Simulation summary

At the r²SCAN level, Zr4Cr (R-3m) shows an average volume per atom of 20.6 Å^3/atom.
At the AM05 level, zinc metavanadate (C2) (remark: doubtful: it includes the strain energy of another functional's geometry) shows an E_form of -2.10 eV atom⁻¹.
When InTe (Fm-3m) is measured, the volume is 29.22 Å³/atom (diffraction). At the HSE06+D3(BJ) level, indium monotelluride (C2/m) shows an average volume per atom of 33.9 Å^3/atom.
According to PET-MAD-S 1.6 (machine-learned potential), Zn2SO (Pmc2_1) has an average volume per atom of 15.3 Å^3/atom.
According to r²SCAN, Mg2ZnO3 (Immm) (P = 8 GPa) has a Tr(κL)/3 at 300 K of 27.95 W/(m K) and an isotopically pure lattice thermal conductivity κ_pure at 300 K, averaged over x, y and z of 28.96 W/(m K).
According to vdW-DF-cx+SOC, TaWS2Te2 (P3m1) has a D(E) averaged from about 0.2 eV below to about 0.2 eV above EF of 0.493 states/eV per atom.
At the SevenNet-l3i5 (machine-learned potential) level, In2TaAsO8 (Cmmm) shows an E_form of -1.76 eV atom⁻¹.
According to GGA-PBEsol, InHfIr2 (I4/mmm) has a computed bandgap of 0.00 eV.
According to r²SCAN, TlSbF4 (C2) (+2% biaxial strain in the (001) plane) (remark: without LO-TO splitting) has a highest phonon wavenumber at q = 0 (without LO–TO splitting) of 519 cm-1.
At the SevenNet-l3i5 (machine-learned potential) level, NdTaSbO (P4/nmm) shows an E_form of -1.40 eV atom⁻¹.
According to AM05, SrLa2S2F4 (I4/mmm) has a harmonic mean of the directional hole effective masses of 0.631 m_0.
According to HSE, Li2CdGeSe2S2 (P1) has an average volume per atom of 23.2 Å^3/atom.
According to r²SCAN, Ag2MgSiTe4 (I-42m) has an average volume per atom of 31.3 Å^3/atom.
At the PET-OMAD-S (machine-learned potential) level, HfRuSi (Pnma) shows an average volume per atom of 15.5 Å^3/atom.
According to HSE, ordered AlP0.75As0.25 (I-42m) (+2.4% [001] uniaxial strain, lateral dimensions fixed) has a computed lowest direct bandgap of 2.310 eV.
At the r²SCAN level, Cd2Be2SSe3 (P3m1) shows an average volume per atom of 21.9 Å^3/atom.
At the GGA-PBEsol level, Ti6PdPt (Pm-3) (+0.75% biaxial strain in the (110) plane) shows a D(E) averaged from about 0.2 eV below to about 0.2 eV above EF of 1.279 states/eV per atom, a strain energy Es of 1.162 meV per atom and a mean in-plane stress σ∥ (positive = tensile) of 1.584 GPa.
At the MACE-MPA-0 (machine-learned potential) level, PdCuIn2 (Fm-3m) shows an average volume per atom of 17.7 Å^3/atom.
At the HSE12 level, Ag2CuAuSb2 (P-4m2) shows a D(E) averaged from about 0.4 eV below to about 0.4 eV above EF of 0.233 states/eV per atom and a Γ-point frequency of the computational cell's topmost phonon branch of 153.9 cm-1.
At the r²SCAN level, CoPtF6 (R-3) ((10-10)-plane biaxial strain: -0.8%) shows a total magnetic moment per atom of 0.38 μB per atom.
At the GGA-PBEsol level, LiTaN2 (I-42d) shows a long-wavelength index of refraction (isotropic average) of 2.515 and an optical anisotropy Δn (ne − no) of 0.281.
At the mBEEF level, Sr2ZnGe3 (Cm) (remark: doubtful: it includes the strain energy of another functional's geometry) shows an E_form of -0.40 eV atom⁻¹.
According to r²SCAN, ScRhFeCd (F-43m) (remark: doubtful: the run may have ended in a false, metastable or unconverged electronic or spin state; without LO-TO splitting) has a highest phonon wavenumber at q = 0 (without LO–TO splitting) of 237 cm-1.
At the r²SCAN level, CaAlGaSe4 (Ama2) shows a total (electronic + ionic) dielectric constant of 11.6.
At the r2SCAN+D3(BJ)-ATM level, RbNaAuBi (Ama2) shows a computed bandgap of 0.95 eV.
According to GGA-PBEsol, Mg2ZrTiO6 (C2/m) (remark: without LO-TO splitting) has a highest phonon wavenumber at q = 0 (without LO–TO splitting) of 786 cm-1.
At the AM05 level, NaAsS2 (C2/c) (remark: doubtful: it includes the strain energy of another functional's geometry) shows an E_form of -0.55 eV atom⁻¹.
According to r2SCAN+rVV10, CuZnSb (Cmcm) has a density of 7.299 g/cm³, a ⟨dNN⟩ of 2.602 Å, an a-axis lattice constant of 3.086 Å, a cell parameter along the b axis of 18.69 Å, a cell parameter along the c axis of 3.955 Å and a Sb-site bond length averaged over the 6 nearest neighbours of 2.863 Å.
At the PET-OMat-S (machine-learned potential) level, In4GaPAs4 (Imm2) shows an E_form of -0.24 eV atom⁻¹.
As measured, MgGeN2 (Pna21) has a band gap of 4.28 eV (film, optical transmittance). At the M06-SX level, MgGeN2 (I-42d) (-2.4% biaxial strain in the (110) plane) shows a computed lowest direct bandgap of 4.611 eV.
According to HSE, Sc2SeTe (R-3m) has a wavenumber of the lowest-lying optical phonon at the Brillouin zone centre (negative if imaginary) of 117.9 cm-1.
At the OFR2 level, Ag2Cu (P4/nmm) shows a D(E) averaged from about 0.2 eV below to about 0.2 eV above EF of 0.278 states/eV per atom.